DFT results

PtFe15 (space group Pm-3m, cubic), uniaxial ε_[001] = +1%, ε⊥ = 0 by PBEsol => calculated band gap 0.0 eV
InGa7Se5S3 (space group P3m1, trigonal) by rev-vdW-DF2 => volume 24 Å^3/atom
Pb2Ge3C (space group Cm, monoclinic), under an applied pressure of 2 GPa by r2SCAN => distance from Pb to its farthest first-shell neighbor 2.378 Å, (V − V0)/V0 -3.025 %
ZrRuCoGe (space group P4/nmm, tetragonal) by PBEsol+DMFT => largest screened d-shell local moment in the paramagnetic phase 0.335 Bohr magnetons, largest instantaneous d-shell magnetic moment 1.452 Bohr magnetons, quasiparticle mass enhancement 1.494
α-CF4 (space group C2/c) by rVV10 => volume 13 Å^3/atom; vs experimental value: volume = 13.28 Å³/atom (diffraction)
Sn5Ge3O8 (space group P4mm, tetragonal), under biaxial strain of +0.75% in the (001) plane by HSE06@PBE => calculated band gap 0.8 eV
AlIn2N2P (space group P3m1, trigonal) by RPA@r2SCAN => formation energy from the elements -0.3 eV/atom
Y2SeH4 (space group R-3m, rhombohedral), in the La2SeH4 lattice by HSE06 => calculated minimum direct band gap 2.305 eV
magnesium cyanamide (space group R-3m, rhombohedral), uniaxial strain ε = -3% along [0001] by vdW-DF-cx => average electron effective mass 0.97 m_0
CaTiSeO6 (space group P312, trigonal) by HSE06 => volume 12 Å^3/atom
BaSrInVO6 (space group F-43m, cubic) by PET-OMat-S (machine-learned potential) => volume 14 Å^3/atom
Ag2CuInS4 (space group Ama2, orthorhombic) by r2SCAN => electronic DOS in a window of about ±0.4 eV centered on the Fermi energy 0.639 states/eV per atom, energy relative to the ordered I-4 structure 14.35 meV atom⁻¹
TaCu2 (space group Immm, orthorhombic) by r2SCAN => volume 14 Å^3/atom
LaAuO3 (space group Ama2, orthorhombic), in the LaCuO3 lattice by PBEsol => θD from the mean sound velocity 347.2 K
ferrocene (C10H10Fe) (space group P2_1/c, monoclinic), under an applied pressure of 4 GPa by mBEEF => calculated band gap 3.2 eV
MgVO3 (space group Cmcm, orthorhombic), under biaxial strain of +0.8% in the (100) plane by mBJ => magnetic moment per atom 0.2 μ_B/atom
Sr4BiBr5 (space group C2/m) by GLLB-SC => average electron effective mass 0.49 m_0
W8Pt (space group I4/mmm, tetragonal) by r2SCAN => volume 16 Å^3/atom
Ti3Co2Cu2 (space group I4/mmm, tetragonal) by AM05 => magnetic moment per atom 0.1 μ_B/atom
ZnAl2GeN4 (space group I-42m, tetragonal) by PBEsol => single-crystal elastic constant C33 270.2 GPa, single-crystal elastic constant C44 157.7 GPa, polycrystalline Poisson's ratio ν (Hill average) 0.264, vL (polycrystal) 8.445 km s⁻¹, shear sound speed (polycrystalline) 4.785 km s⁻¹, θD from the mean sound velocity 715.0 K
LaCoAs (space group I4_1md, tetragonal) by r2SCAN (remark: doubtful: a missing or small moment may come from starting with too little spin, or none) => ρ 7.433 g/cc, mean nearest-neighbour distance 2.601 Å, a 4.161 Å, cell length c 14.08 Å, average distance from the Co site to its 3 nearest neighbors 2.375 Å
niobium digermanide (space group I4/mmm, tetragonal), under biaxial strain of +1.5% in the (001) plane by vdW-DF2 => volume 19 Å^3/atom
Ni2P2O7 (space group C2/m) by LDA => magnetic moment per atom 0.4 μ_B/atom
barium bismuthate (space group P-1, triclinic) by PBEsol => formation energy from the elements -1.9 eV/atom